DFT results

We ran B3LYP on a sheet of 2H-WTe2 [P63/mmc] (2 layers) and found that its calculated E_gap is 1.8 eV. Measurements on WTe2 (1T' monolayer, Pmn21) find a band gap of 0.06 eV (monolayer, film, ARPES).

We ran PET-OMat-S (machine-learned potential) on CrTiSe2 [#164] and found that its incompressibility is 72 GPa.

When a neutral native nitrogen interstitial (N_i) in ordered Al0.75Ga0.25N [#221] (32-atom cell) is calculated with DFT (PBE), the calculated largest E_g near the Fermi energy is 1.256 eV and the calculated energy separation between the highest filled and lowest empty states is 0.000 eV. Experiment gives Al0.75Ga0.25N (alloy, P63mc) a band gap of 5.2 eV (film, doped, 295 K, photoluminescence).

We ran DFT (PBEsol) on Mo substituting for Pd in PdTe2 [P-3m1] (under -1% of biaxial strain in the (0001) plane, 16.7% Mo) and found that its near-Fermi-level density of states (DOS, window half-width ≈ 0.4 eV) is 0.545 states/eV per atom.

We ran DFT (PBEsol) on a (001)-oriented surface of ZrOSe [#198] (8.7 Å film) and found that its surface formation energy is 1.2 J m⁻².

We ran DFT (PBE) on a neutral interstitial hydrogen atom (H_i) in w-boron nitride [#186] (36-atom cell) and found that its cell spin magnetic moment is 1 μB and its largest local magnetic moment (spin contribution) is 0.614 μB.

When a (001)-oriented surface of cubic titanium disulfide [#227] (7.4 Å film) is calculated with DFT (PBE), the surface formation energy is 0.4 J m⁻².

We ran DFT-LDA on a thin film exposing the (010) face of TiTaSi2 (about 10 Å thick (on the ordered crystal's own axes), with Hf for the outermost Ta) and found that its Fermi-level density of states is 0.705 states/eV per atom.